compound & space group & system & functional & remark & result & measured \\
\hline
ordered Hf0.5Ti0.5O2 & P-4m2 & pressurized to 12 GPa & PBEsol & doubtful & CBM effective mass 0.96 mₑ & - \\
MgZnGeSb2 & P-6m2 & - & r2SCAN & - & average volume per atom 26 Å³/atom & - \\
W2MoO9 & Cmmm & - & HSE06@PBE & - & calculated bandgap 1.9 eV & - \\
dhcp aluminum & - & +3% biaxial strain in (0001), no Poisson relaxation & PBEsol & - & softest optical mode frequency at q = 0 (negative if unstable) 77.20 cm-1 & - \\
NbC & P63/mmc & - & PBEsol & - & average volume per atom 13 Å³/atom & NbC (Fm-3m): volume 11.16 Å³/atom (diffraction) \\
Na2HgSiO4 & C222_1 & - & PBEsol & - & average volume per atom 15 Å³/atom & - \\
BeHg3Zn2Se6 & Cm & with the lattice vectors of BeHg3Zn2S6 & r2SCAN & doubtful: a control may not isolate what it is meant to, or may not be quite as described & calculated bandgap 0.7 eV & - \\
ordered Mg0.5Zn0.5S0.75Se0.25 & P3m1 & (10-10) biaxial strain, ε = +0.8% & PBEsol & - & average volume per atom 22 Å³/atom & - \\
TiN (titanium nitride) & Fm-3m & with the lattice vectors of InN & SCAN & - & electronic DOS in a window of about ±0.2 eV centered on the Fermi energy 0.627 states/eV per atom; mean carrier speed at the Fermi energy 5.185 10⁵ m/s & - \\
WC-type molybdenum mononitride & - & +3% biaxial strain in (0001), no Poisson relaxation & PBEsol & - & softest optical mode frequency at q = 0 (negative if unstable) 425.2 cm-1 & - \\
ordered Zr0.5Ti0.5O2 & Cm & (001) biaxial strain, ε = +1% & PBEsol & - & longest O bond length in the first coordination shell 2.413 Å; lattice strain Δd/d0 of the (001) planes -0.796 % & - \\
hexagonal-diamond Ge & P63/mmc & -1.2% biaxial strain in the (0001) plane & PBE & - & softest optical mode frequency at q = 0 (negative if unstable) 51.12 cm-1 & - \\
Ge3Si2C & I-4m2 & - & SevenNet-l3i5 (machine-learned potential) & - & softest optical mode frequency at q = 0 (negative if unstable) 82.55 cm-1 & - \\
BaMoS4 & I4_1/a & - & HSE06@PBE & - & calculated bandgap 1.9 eV & - \\
Ga6Se5S & Cm & - & r²SCAN+D4 & - & hole effective mass mh* harmonically averaged over directions 0.302 mₑ & - \\
ScCu2InO4 & C2/m & (001) biaxial strain, ε = -3% & GLLB-SC & - & CBM effective mass 0.53 mₑ & - \\